DFT results

Formula	Symmetry	Case	Theory	Result	experiment
2H-WSSe	-	-2% isotropic strain within the (0001) plane	DFT-r2SCAN	effective mass of electrons 0.42 m_0	-
NiPS3	C2/m, monoclinic	+0.75% isotropic strain within the (001) plane	r2SCAN0	calculated lowest direct band-gap energy E_dir 4.234 eV; maximum local spin moment 1.645 μB	unstrained NiPS3 (C2/m): band gap = 1.6 eV, ordered moment = 1.05 μB (for Ni, by neutron diffraction)